{"compound": "orthorhombic CrSb2 (chromium antimonide)", "space_group": "No. 34", "system": "uniaxial strain ε = -1% along [100]", "method": "GGA-PBEsol", "atomic volume [Å³ per atom]": 22, "experimental value": "unstrained CrSb2 (Pnnm): volume 22.59 Å³/atom (diffraction)"}